With HISS, we obtain for Cd3Al3Sb3S2O (Cm, monoclinic) a volume per atom of 25 Å³/atom.

With r2SCAN meta-GGA, we obtain for δ-Pd2Al3 ((11-20) in-plane biaxial strain of +2%, no out-of-plane cell relaxation) an electronic DOS in a window of about ±0.2 eV centered on the Fermi energy of 0.222 states/eV per atom, an energy relative to the unstrained structure of 12.55 meV per atom and a mean in-plane normal stress in the tension-positive convention of 6.040 GPa.

Calculations on MgTe (F-43m) (-1.2% uniaxial strain along [001]) with mTASK yield a calculated direct gap E_g,dir of 5.298 eV. In experiments on unstrained MgTe (F-43m), the band gap is 3.5 eV (quoted in the Experimental column of Table 1).

Calculations on L12 HfIr3 with PET-OMat-S (machine-learned potential) (remark: without LO-TO splitting) yield a highest phonon wavenumber at q = 0 (without LO–TO splitting) of 170 1/cm.